Formation energy: calculated and measured

talc (Mg3Si4O10(OH)2) (P-1). Experiment gives -5897.4 kJ/mol, or -2.9106 eV/atom (formation enthalpy, talc, 298 K, from the elements, adjusted for consistency with phase equilibria), -5915.9 kJ/mol, or -2.9197 eV/atom (formation enthalpy, 298 K), -5897.9 kJ/mol, or -2.9108 eV/atom (formation enthalpy, talc, 298 K, synthetic sample, drop solution calorimetry) and -1415 kcal/mol, or -2.922 eV/atom (formation enthalpy, 298 K). Calculations give -2.84 eV/atom with r2SCAN+rVV10 and -2.806 eV/atom with r²SCAN.

KTl (Cmce). Measurements give -13.5 kcal/mol, or -0.293 eV/atom (formation enthalpy, 298 K). Calculations give -0.184 eV/atom with r²SCAN.

rutile-type PdF2. Experiment gives -495 kJ/mol, or -1.71 eV per atom (formation enthalpy, at 298 K, by solution calorimetry). Calculations give -1.016 eV/atom with GGA-PBEsol, -1.127 eV/atom with SevenNet-l3i5 (machine-learned potential), -1.245 eV/atom with PET-MAD-S 1.6 (machine-learned potential), -1.163 eV/atom with GGA-PBE, -1.411 eV/atom with r2SCAN+rVV10 and -1.41 eV/atom with r²SCAN.

Ag5Zn8 (I-43m). Experiment gives -59.8 kJ/mol, or -0.0477 eV/atom (formation enthalpy, γ-brass, 298 K) and -103 kJ/mol, or -0.0824 eV/atom (formation enthalpy, 298 K). Calculations give -0.033 eV/atom with r²SCAN, -0.071 eV/atom with GGA-PBEsol and -0.043 eV/atom with PET-MAD-S 1.6 (machine-learned potential).

rhombohedral Bi2Te3. Measurements give -77.4 kJ/mol, or -0.16 eV/atom (formation enthalpy, 298 K). Calculations give -0.206 eV/atom with GGA-PBEsol, -0.231 eV/atom with PBE+D3(BJ), -0.24 eV/atom with GGA-PBE, -0.26 eV/atom with PBE0, -0.276 eV/atom with MACE-MPA-0 (a learned potential that was trained on PBE), at its own relaxed structure and not DFT's, -0.212 eV/atom with DFT-LDA, -0.259 eV/atom with HSE and -0.271 eV/atom with r²SCAN.

Li2B4O7 (I41cd). In the lab it is -804 kcal/mol, or -2.68 eV/atom (formation enthalpy, 298 K). Calculations give -2.589 eV/atom with r²SCAN, -2.614 eV/atom with optB88-vdW, -2.485 eV/atom with GGA-PBEsol, -2.72 eV/atom with DFT-LDA, -2.526 eV/atom with HSE, -2.422 eV/atom with GGA-PBE, -2.55 eV/atom with HSE06+D3 and -2.632 eV/atom with vdW-DF2.

Sc5Ga3 (P63/mcm). Experiment gives -475.2 kJ/mol, or -0.6156 eV/atom (formation enthalpy, powder, 298 K, direct synthesis calorimetry) and -475 kJ/mol, or -0.616 eV per atom (formation enthalpy, give or take 0.021, by high-temperature direct synthesis calorimetry). Calculations give -0.581 eV/atom with HSE, -0.587 eV/atom with r²SCAN, -0.539 eV/atom with optB88-vdW, -0.502 eV/atom with BEEF-vdW, -0.557 eV/atom with vdW-DF-cx, -0.554 eV/atom with DFT-LDA, -0.547 eV/atom with GGA-PBEsol and -0.523 eV/atom with GGA-PBE.

Nd2(SO4)3 (C2/c). In the lab it is -928.2 kcal/mol, or -2.368 eV/atom (formation enthalpy), -3968 kJ/mol, or -2.419 eV/atom (formation enthalpy, 298 K), -948.1 kcal/mol, or -2.418 eV/atom (formation enthalpy, 298 K) and -932 kcal/mol, or -2.38 eV/atom (formation enthalpy, 298 K). Calculations give -2.309 eV/atom with r²SCAN and -2.233 eV/atom with HSE.